Calculated properties

| crystal | symmetry | system | functional | remark | result | observed |
|---|---|---|---|---|---|---|
| KV2O4(IO3)3 | Ima2 | on the r2SCAN structure | r²SCAN0 | - | calculated Eg 3.71 eV | - |
| ErPt3 | Pm-3m | - | r²SCANh | - | cell length a 4.056 angstrom | a = 4.052 Å (X-ray powder diffraction) |
| Cs2CuNbSe4 | Fddd | - | LAK | - | calculated minimum direct energy gap 2.22 eV | - |
| trigonal Te | - | on the r2SCAN+rVV10 structure | r²SCAN0 | - | calculated minimum direct energy gap 1.32 eV | band gap 0.32 eV (trigonal, quoted from earlier literature) |
| monoclinic LiH3Se2O6 | Pc | - | DFT (PBEsol) | - | cell length a 5.458 angstrom; b-axis lattice constant 7.904 angstrom; lattice parameter c 6.993 angstrom; angle between the a and c axes 122.42 degrees | - |
| orthoferrite FeTmO3 | - | on the r2SCAN structure | HSE06 hybrid DFT | on the structure from r²SCAN | optical dielectric constant 4.93 | - |
| orthorhombic In2Eu3P4 | Pnnm | - | RPBE | - | cell length a 6.779 angstrom; b-axis lattice constant 16.149 angstrom; lattice parameter c 4.344 angstrom | a = 6.699, b = 16.097, c = 4.271 Å (90 K, diffraction, on the paper's own axes) |
| fluorite CdF2 | Fm-3m | - | DFT (PBEsol) | - | K0 109 GPa | bulk modulus 105.4 GPa (fluorite, 295 K, adiabatic, ultrasonic pulse) |